First-principles data

When VMn2 intermetallic (space group I4/mmm) is calculated with OFR2, the average volume per atom is 11.2 Å³ per atom.
We ran DFT (PBEsol) on lanthanum tantalum niobium oxide (La2TaNbO8) (space group C2) (biaxially strained by +1.6% in the (100) plane) and found that its direction-averaged hole mass mh (harmonic mean) is 1.849 mₑ.
We ran DFT (r2SCAN) on delafossite CuFeO2 (space group R-3m) and found that its magnetization M is 1.25 μ_B/atom. Experimentally, CuFeO2 (R-3m) has a saturation moment per atom of 1.25 μB (delafossite, rhombohedral, powder, in a saturating field, 8 K, pulsed-field magnetization).
When Lu2Pt2O7 (space group Fd-3m) is calculated with mTASK, the median ħω of optical transitions is 6.172 eV.
When fluorite-type SnO2 is calculated with MS-B86bl, the total-energy difference E − E_Pbcn is 241.0 meV/atom.
When Ni4Au3 intermetallic (space group I4/mmm) (treated as non-magnetic) is calculated with hybrid DFT (HSE06), the D(E) averaged from about 0.4 eV below to about 0.4 eV above EF is 0.471 states/eV per atom.
We ran r²SCAN+rVV10 on a sheet of HfSSe (on the lattice of TaSSe) and found that its E_vac − E_VBM is 6.28 eV.
When ZnAl2Se2S2 (space group P-4) is calculated with SCAN0, the theoretical minimum direct band gap is 4.607 eV.
We ran DFT-LDA on CrNi6Sn intermetallic (space group P4/mmm) (under uniaxial strain of +1% in the [001] direction) and found that its magnetization M is 0.22 μ_B/atom.
When Sn7S2Se2Te3 (space group R-3m) is calculated with MACE-MPA-0 (machine-learned potential), the elastic stiffness c44 is 32.77 GPa, the Poisson's ratio νH in the Hill approximation is 0.303, the isotropic aggregate VP is 3.480 km s⁻¹, the polycrystalline shear wave velocity is 1.850 km s⁻¹ and the ΘD (elastic) is 200.4 K.
When CaLaIrZn intermetallic (space group Amm2) (under uniaxial strain of -1.5% in the [001] direction) is calculated with PET-OMat-S (machine-learned potential), the average volume per atom is 24.7 Å³ per atom.
When VPt3 intermetallic (space group I4/mmm) (using the VAg3 cell parameters) is calculated with DFT (r2SCAN), the theoretical energy band gap is 0.00 eV.
When lithium barium tantalum oxide (LiBa4Ta3O12) (space group Im-3m) is calculated with AM05, the theoretical energy band gap is 2.93 eV.
When Cd2ZnSSe2 (space group Cmc21) (-2.4% uniaxial strain along [100]) is calculated with hybrid DFT (HSE06), the average volume per atom is 25.4 Å³ per atom.
We ran DFT (r2SCAN) on Pt2Cu intermetallic (space group Fd-3m) and found that its average volume per atom is 16.2 Å³ per atom.
We ran DFT (r2SCAN) on Ta5Pd2 intermetallic (space group I4/mmm) and found that its average volume per atom is 17.1 Å³ per atom.